DFT results

Compound  Space group  System  Functional  Remark  Result  measured
AgCoPd2As2  P-4m2, no. 115  cell parameters taken from RhCoPd2As2  HISS  doubtful: the cell isn't fully relaxed  net magnetic moment 0.30 μB per atom  -
OsTeSe  Pmn2_1, no. 31  -  PET-OMat-S (machine-learned potential)  -  formation energy -0.11 eV per atom  -
VP  P-6m2  -  GGA-PBEsol  -  formation energy -0.91 eV per atom  VP (P63/mmc): formation enthalpy = -255.2 kJ/mol (298 K)
Ga7AlTe8  P3m1  -  rVV10  -  lowest optical phonon at the zone centre (negative if imaginary) 11.69 cm⁻¹  -
BGa2As2Sb  P3m1, no. 156  -  WC  -  formation energy -0.04 eV per atom  -
CdSnO3  Cmcm, no. 63  -  HSE  -  density 7.716 g/cm³; mean distance to the nearest neighbour 2.111 Å; lattice constant a 3.092 Å; lattice constant b 10.30 Å; lattice constant c 7.541 Å; mean distance from the Cd site to its 8 nearest neighbours 2.469 Å  CdSnO3 (perovskite type, Pnma): density = 7.615 g/cm³ (X-ray cell volume)
MnFe2Ga  Fm-3m, no. 225  cell parameters taken from MnFe2Si  GGA-PBEsol  -  mean distance to the nearest neighbour 2.390 Å; mean distance from the Ga site to its 8 nearest neighbours 2.390 Å  -
NaGeN  P6_3mc, no. 186  -  PET-OMat-S (machine-learned potential)  -  formation energy -0.18 eV per atom  -
LuAs2O4Cl  P4/mmm  -  MACE-MPA-0 (machine-learned potential)  -  lowest optical phonon at the zone centre (negative if imaginary) -216.2 cm⁻¹  -
GaS  P6_3/mmc, no. 194  -  DFT-LDA  -  density of states within about 0.2 eV of the Fermi level 0.280 states/eV per atom; mean Fermi velocity 8.356 10⁵ m/s  -
Ge5SSe2Te2  R3m, no. 160  -  DFT-LDA  -  formation energy -0.17 eV per atom  -
Al2Ga2P2AsSb  Pmm2, no. 25  -  PET-OMAD-S (machine-learned potential)  without LO-TO splitting  highest zone-center phonon frequency 406 cm⁻¹  -
IBrCl2  P-1, no. 2  P = 8 GPa  HSE06+D3  without LO-TO splitting  highest zone-center phonon frequency 349 cm⁻¹  -
CuPt4  I4/m  -1.6% biaxial strain in the (001) plane  r²SCAN  -  volume 14.5 Å³ per atom  -
CaNiZnSi2  I-4m2, no. 119  -  r²SCAN  -  volume 16.1 Å³ per atom  -
NiAs-type NbS  P6_3/mmc, no. 194  -  optB88-vdW  -  calculated band gap 0.00 eV  -
La2FeZnO6  R-3, no. 148  P = 20 GPa  AM05  -  density of states within about 0.2 eV of the Fermi level 0.530 states/eV per atom; spin polarisation near the Fermi level -100 %; largest spin moment on one atom 1.652 μB  -
YAu2Tl  Fm-3m, no. 225  -  GGA-PBEsol  -  density of states within about 0.2 eV of the Fermi level 0.420 states/eV per atom; mean Fermi velocity 8.740 10⁵ m/s; shear modulus (Hill average) 19.42 GPa; Young's modulus (Hill average) 54.50 GPa; elastic constant C11 103.5 GPa; elastic constant C12 88.91 GPa  -
Cu2SnS3  Imm2, no. 44  -  r²SCAN  -  volume 20.0 Å³ per atom  Cu2SnS3 (Cc): volume = 20.06 Å³/atom (293 K, diffraction)
TaAlN  P4/nmm, no. 129  -  TPSS  -  density of states within about 0.2 eV of the Fermi level 0.364 states/eV per atom  -
ZrAgGa2  P4/mmm, no. 123  ε_biax = +3% in the (001) plane  SOGGA  -  volume 17.4 Å³ per atom  -
AcAg2BSe3S  P1, no. 1  -  vdW-DF2  doubtful: the gap is so narrow that the bands may be crossed or inverted  calculated band gap 0.09 eV  -
Mg3InGaO6  R3m, no. 160  -  HSE  -  calculated smallest direct gap 3.890 eV  -
Cs2Mg2Au2Se3S  Cm, no. 8  -  r²SCAN  doubtful  hole mass (harmonic mean over directions) 0.550 m_e  -
KNaAl2Si2  P4mm  -  SevenNet-0 (machine-learned potential)  -  formation energy -0.13 eV per atom  -
Fe7Al2  P-3m1  +3.6% biaxial strain in the (0001) plane  HSE  -  density of states within about 0.2 eV of the Fermi level 0.368 states/eV per atom; spin polarisation near the Fermi level -36.28 %; largest spin moment on one atom 3.129 μB; energy relative to the unstrained cell 33.25 meV/atom; mean in-plane stress, positive in tension 10.88 GPa  -
Mg3Ga2O6  R3m, no. 160  -  MACE-MPA-0 (machine-learned potential)  -  elastic constant C44 49.86 GPa; Poisson's ratio (Hill average) 0.356; longitudinal speed of sound in a polycrystal 7.104 km/s; transverse speed of sound in a polycrystal 3.358 km/s; elastic Debye temperature 498.2 K  -
TiNb2Al9  Fmmm, no. 69  -  GGA-PBEsol  -  longitudinal speed of sound in a polycrystal 7.926 km/s; transverse speed of sound in a polycrystal 4.966 km/s; elastic Debye temperature 651.2 K  -
CaZr2SO8  Cmmm  -  LAK  -  calculated band gap 2.13 eV  -
As2Te5  C2/m, no. 12  -  HSEsol+SOC  -  calculated band gap 0.00 eV  -
GaVO4  Cmcm, no. 63  -  HSE06+BSE  -  binding energy of the lowest direct exciton 1.077 eV; energy of the lowest bright exciton 3.848 eV; refractive index at 589 nm with excitons 2.161  -
ScCuOS  R-3m  -  DD-RSH-CAM  -  calculated band gap 2.90 eV  -